InAlP2 (space group P-4m2)
functional: GGA-PBEsol
computed energy band gap: 1.33 eV
expt.: In0.5Al0.5P (zincblende random alloy, F-43m): smallest direct gap 2.6 eV (film, low-temperature optical absorption)

Tl3VSe4 (space group I-43m)
functional: HSE
average volume per atom: 30.4 Å3/atom

InSr3PO3 (space group P63/mmc)
functional: r²SCAN
remark: doubtful
harmonic average of the effective mass of holes over crystal directions: 1.034 mₑ

diamond (C), -1.5% axial strain along [110] at fixed cross-section
functional: DD-RSH-CAM
computed Eg (direct): 7.406 eV
expt.: unstrained C (diamond, Fd-3m): smallest direct gap 7.4 eV (298 K)

Zn3SrSi (space group I4mm)
functional: GGA-PBEsol
ρλ along the c-axis: 13.27 10⁻¹⁶ Ω m²
Poisson's ratio from the Hill-averaged bulk and shear moduli: 0.239
longitudinal wave velocity of the polycrystalline aggregate: 4.773 km/s
transverse sound velocity vt of the polycrystalline aggregate: 2.794 km/s
Debye temperature from elastic constants: 347.3 K

Mg5Cd2O7 (space group R3m)
functional: GGA-PBEsol
enthalpy of formation: -2.13 eV per atom

Nb2Ta2CN (space group P3m1)
functional: r²SCAN+SOC
enthalpy of formation: -0.81 eV per atom

VW3N4 (space group Pm)
functional: GGA-PBEsol
average volume per atom: 11.3 Å3/atom

InGaSbP (space group Cm)
functional: HISS
mixing enthalpy with respect to Cm InGaP2 and Cm InGaSb2: 54.01 meV/atom

Hf2Se3Te (space group Cm), at 8 GPa
functional: rVV10
average volume per atom: 23.4 Å3/atom

AlHgSF (space group P3m1)
functional: HSE06+D3
softest optical mode frequency at q = 0 (negative if unstable): 21.78 cm-1

Cu3Si (space group Pm-3m)
functional: GGA-PBEsol
density of states within about 0.2 eV of the Fermi energy: 0.288 states/eV per atom
average electron speed at the Fermi level: 9.669 10⁵ m/s
ħω_p (directional average): 8.104 eV
bulk resistivity × MFP, directional mean: 7.728 10⁻¹⁶ Ω m²
ΔE (vs. I4/mmm phase): 3.74 meV/atom

Sc2S3 (space group R-3c), -0.8% biaxial strain in the (11-20) plane
functional: DFT-LDA
strain energy per atom: 0.979 meV/atom
average in-plane stress (tensile positive): -0.987 GPa

GaPd2Ba (space group R-3m)
functional: GGA-PBEsol
ab-plane ρ × λ: 10.99 10⁻¹⁶ Ω m²
ρλ along the c-axis: 33.77 10⁻¹⁶ Ω m²
Poisson's ratio from the Hill-averaged bulk and shear moduli: 0.333
longitudinal wave velocity of the polycrystalline aggregate: 3.422 km/s
transverse sound velocity vt of the polycrystalline aggregate: 1.712 km/s
Debye temperature from elastic constants: 201.7 K

KRb2CsS2 (space group P-4m2)
functional: SCAN+rVV10
enthalpy of formation: -1.25 eV per atom

GaRbF4 (space group P4/mmm)
functional: GGA-PBEsol
elastic constant C33: 88.08 GPa
elastic constant C44: 2.40 GPa
Poisson's ratio from the Hill-averaged bulk and shear moduli: 0.362

Al2GaInP4 (space group Amm2), (001) biaxial strain, ε = +0.5%
functional: r²SCAN
longest Al–neighbour distance in the first coordination sphere: 2.417 Å
strain perpendicular to the (001) plane: -0.494 %

Y3As2Bi (space group P-3m1), -0.8% biaxial strain in the (0001) plane
functional: r²SCAN
unit-cell parameter a: 4.174 Å
cell length c: 10.55 Å
crystallographic density Dx: 6.523 g/cm^3
mean NN distance: 2.946 Å
smallest first-neighbour distance of bismuth: 3.119 Å
longest Bi–neighbour distance in the first coordination sphere: 3.119 Å

WN (space group P63mc)
functional: SG4
average volume per atom: 10.0 Å3/atom
expt.: WN (P-6m2): volume 10.23 Å³/atom (diffraction)

Sc4GeSe2S (space group P2/m)
functional: r²SCAN
unit-cell parameter a: 6.613 Å
cell parameter along the b axis: 3.821 Å
cell length c: 6.690 Å
crystallographic density Dx: 4.606 g/cm^3
mean NN distance: 2.674 Å
β (conventional cell): 109.3 degrees

HgCsSb (space group R3m)
functional: DFT-LDA
density of states within about 0.2 eV of the Fermi energy: 0.071 states/eV per atom

HgCaI2 (space group R-3m)
functional: PET-OMat-S (machine-learned potential)
Hill shear modulus: 2.51 GPa
Hill-averaged Young's modulus: 6.31 GPa
elastic constant C11: 17.01 GPa
elastic constant C12: 4.01 GPa
elastic constant C13: 0.98 GPa
elastic constant C33: 3.71 GPa

Sn3Si5 (space group R3m), at p = 2 GPa
functional: r²SCAN+rVV10+SOC
average volume per atom: 24.5 Å3/atom

FeCa2O3 (space group Immm)
functional: r²SCAN
remark: not the ground state
electron effective mass m*: 1.36 mₑ